Computed values

Cs$_2$LiInCl$_6$ (cesium lithium indium chloride) [#164], +1.5% uniaxial deformation along [1$\bar{1}$00]
functional: vdW-DF-cx
remark: without LO-TO splitting
highest phonon wavenumber at q = 0 (without LO–TO splitting): 394 cm^-1
experiment: unstrained Cs2LiInCl6 (R-3m): highest zone-centre phonon 321 cm⁻¹ (powder, Raman)

intermetallic FeNi$_3$Al$_4$ [#123], (100)-plane biaxial strain: -2.4%
functional: EAM (force field)
remark: doubtful: this method may have relaxed the cell to another structure than the given one; without LO-TO splitting
highest phonon wavenumber at q = 0 (without LO–TO splitting): 274 cm^-1

Al1 As1 O1 Zn1 [#29]
functional: SevenNet-l3i5 (machine-learned potential)
remark: without LO-TO splitting
highest phonon wavenumber at q = 0 (without LO–TO splitting): 559 cm^-1

S1 Se1 Te2 Ti2 [#156]
functional: rVV10
remark: without LO-TO splitting
highest phonon wavenumber at q = 0 (without LO–TO splitting): 308 cm^-1

MgAuZn2Se4 [I-42m]
functional: DFT-HSE06
remark: without LO-TO splitting
highest phonon wavenumber at q = 0 (without LO–TO splitting): 277 cm^-1

InAl$_2$Se$_3$ (indium aluminum selenide) [#12], lattice fixed to that of InAl$_2$Te$_3$
functional: HSE06+D3(BJ)
remark: without LO-TO splitting
highest phonon wavenumber at q = 0 (without LO–TO splitting): 392 cm^-1

RbNaBe$_2$P$_2$ (rubidium sodium beryllium phosphide) [#99]
functional: DFT-PBEsol
remark: without LO-TO splitting
highest phonon wavenumber at q = 0 (without LO–TO splitting): 577 cm^-1

InAl3P3Bi [P3m1]
functional: PET-OMat-S (machine-learned potential)
remark: without LO-TO splitting
highest phonon wavenumber at q = 0 (without LO–TO splitting): 416 cm^-1

As4 Ga3 In4 P3 [#160], -3% uniaxial deformation along [0001]
functional: DFT-PBEsol
remark: without LO-TO splitting
highest phonon wavenumber at q = 0 (without LO–TO splitting): 366 cm^-1

Bi3 Ga4 In1 P2 [#119]
functional: MACE-MPA-0 (machine-learned potential)
remark: without LO-TO splitting
highest phonon wavenumber at q = 0 (without LO–TO splitting): 306 cm^-1

intermetallic AgNiZn$_2$ [#123]
functional: DFT-PBEsol
remark: without LO-TO splitting
highest phonon wavenumber at q = 0 (without LO–TO splitting): 224 cm^-1

SrZn$_2$GaSi (strontium zinc gallium silicide) [#107], +1.6% uniaxial deformation along [100]
functional: DFT-r2SCAN
remark: without LO-TO splitting
highest phonon wavenumber at q = 0 (without LO–TO splitting): 312 cm^-1

Mg$_2$CuInS$_4$ (magnesium copper indium sulfide) [#121]
functional: PET-MAD-S 1.6 (machine-learned potential)
remark: without LO-TO splitting
highest phonon wavenumber at q = 0 (without LO–TO splitting): 357 cm^-1

TaPd4 [I4/m]
functional: DFT-r2SCAN
remark: without LO-TO splitting
highest phonon wavenumber at q = 0 (without LO–TO splitting): 202 cm^-1

PbSn4SeTe4 [I4/mmm]
functional: PET-MAD-S 1.6 (machine-learned potential)
remark: without LO-TO splitting
highest phonon wavenumber at q = 0 (without LO–TO splitting): 112 cm^-1

MgSnAs$_2$ (magnesium tin arsenide) [#33], lattice fixed to that of MgGeAs$_2$
functional: DFT-PBEsol
remark: without LO-TO splitting
highest phonon wavenumber at q = 0 (without LO–TO splitting): 345 cm^-1

As1 B5 N2 P2 [#119], -2% uniaxial deformation along [001]
functional: DFT-PBEsol
remark: without LO-TO splitting
highest phonon wavenumber at q = 0 (without LO–TO splitting): 925 cm^-1

Al4 As3 B1 Sb2 [#160], under 0.5 GPa pressure
functional: DFT-r2SCAN
remark: without LO-TO splitting
highest phonon wavenumber at q = 0 (without LO–TO splitting): 621 cm^-1

La4Mg3Ga [R-3m], at 2 GPa
functional: DFT-PBEsol
remark: without LO-TO splitting
highest phonon wavenumber at q = 0 (without LO–TO splitting): 221 cm^-1

CsLi2As [R-3m]
functional: DFT-PBEsol
remark: without LO-TO splitting
highest phonon wavenumber at q = 0 (without LO–TO splitting): 431 cm^-1

intermetallic AlRuPdIn [#216]
functional: HISS+SOC
remark: without LO-TO splitting
highest phonon wavenumber at q = 0 (without LO–TO splitting): 248 cm^-1

intermetallic Li$_2$MgHgBi$_2$ [#115]
functional: DFT-PBEsol
remark: without LO-TO splitting
highest phonon wavenumber at q = 0 (without LO–TO splitting): 288 cm^-1

V2Al3 [C2/m]
functional: SevenNet-l3i5 (machine-learned potential)
remark: doubtful: it relaxed to a cell whose proportions differ from the given one's by over 8%; without LO-TO splitting
highest phonon wavenumber at q = 0 (without LO–TO splitting): 351 cm^-1

intermetallic Ti$_3$Co$_2$Ir$_3$ [#189], -2.4% uniaxial deformation along [0001]
functional: DFT-PBEsol
remark: without LO-TO splitting
highest phonon wavenumber at q = 0 (without LO–TO splitting): 280 cm^-1